Simulation summary

HSE06 hybrid DFT run on CsNaI₂O₆ (Pm, No. 6) finished: theoretical band gap = 4.34 eV
rev-vdW-DF2 run on WTi2Se6 (P-6m2) finished: theoretical band gap = 0.00 eV
DFT-LDA run on Ti₂CoMg (F-43m, No. 216), cell parameters taken from Mn₂CoMg finished: theoretical band gap = 0.00 eV
HSE06 hybrid DFT run on In₂AlPAs₂ (Pm, No. 6), -1% uniaxial strain parallel to [001] finished: theoretical band gap = 1.17 eV
HSE06 hybrid DFT run on Mg3NbIr4 (I4/mmm) finished: theoretical band gap = 0.00 eV
HSE06 hybrid DFT run on ReIr₃ (P6₃/mmc, No. 194) finished: theoretical band gap = 0.00 eV
HSE06 hybrid DFT run on MnRh₄Au (P-1, No. 2) finished: theoretical band gap = 0.00 eV
HSE06 hybrid DFT run on CoAsO₄ (P2/m, No. 10) finished: theoretical band gap = 4.19 eV
HSE06 hybrid DFT run on ZnV2O6 (Amm2) finished: theoretical band gap = 3.37 eV; vs expt.: ZnV2O6 (C2/m): band gap = 2.09 eV (powder, diffuse reflectance)
HSE12 run on Ni₄Mo₃WO₁₆ (C2, No. 5) finished: theoretical band gap = 3.49 eV
HSE06 hybrid DFT run on Ge2SnTe4 (C2/m) finished: theoretical band gap = 0.00 eV
HSE06 hybrid DFT run on InTe₂ (P-3m1, No. 164), biaxially strained by -1% in the (10-10) plane finished: theoretical band gap = 0.00 eV
HSE06@PBE run on PbMgS₂ (P3m1, No. 156) finished: theoretical band gap = 1.83 eV
OFR2 run on stannite Cu₂ZnSiTe₄ finished: theoretical band gap = 0.41 eV; vs expt.: band gap = 1.47 eV (stannite, 300 K, direct)
HSE06 hybrid DFT run on K₂PdS₂ (Cmc2₁, No. 36) finished: theoretical band gap = 2.32 eV
HSE06+D3 run on C₂H₄O₂SSe (Pc, No. 7) finished: theoretical band gap = 4.42 eV
LAK run on In₆PAs₂Sb₃ (Cm, No. 8) finished: theoretical band gap = 0.00 eV
LDA+SOC run on URhGa (P-62m) finished: theoretical band gap = 0.00 eV; vs expt.: band gap = 0 eV (ZrNiAl type, a metal, no gap)
HSE06 hybrid DFT run on Cd₂HgZn₂Se₅ (R3m, No. 160), cell parameters taken from Mg₂HgZn₂Se₅ finished: theoretical band gap = 1.21 eV
PBEsol+DMFT run on Fe₂Pt₂Ni₃ (Cmmm, No. 65) finished: theoretical band gap = 0.00 eV
HSE06 hybrid DFT run on InGa4AlN6 (P3), -1.5% uniaxial strain along [0001], other dimensions held finished: theoretical band gap = 3.11 eV
HLE17 run on Sb2STe2 (P2/m), -2% uniaxial strain along [010] finished: theoretical band gap = 0.60 eV
HSE06+D3 run on C₆H₈N₁₀O₁₀ (P-1, No. 2) finished: theoretical band gap = 3.55 eV
PBEsol+DMFT run on Zr₂Co₂Li (Immm, No. 71), -3% uniaxial strain parallel to [010] finished: theoretical band gap = 0.00 eV